Computed values

With GGA-PBEsol, we obtain for fcc Ta a volume per atom of 18.2 A^3/atom. Experiment gives Ta (P-421m) a volume of 18.41 Å³/atom (diffraction).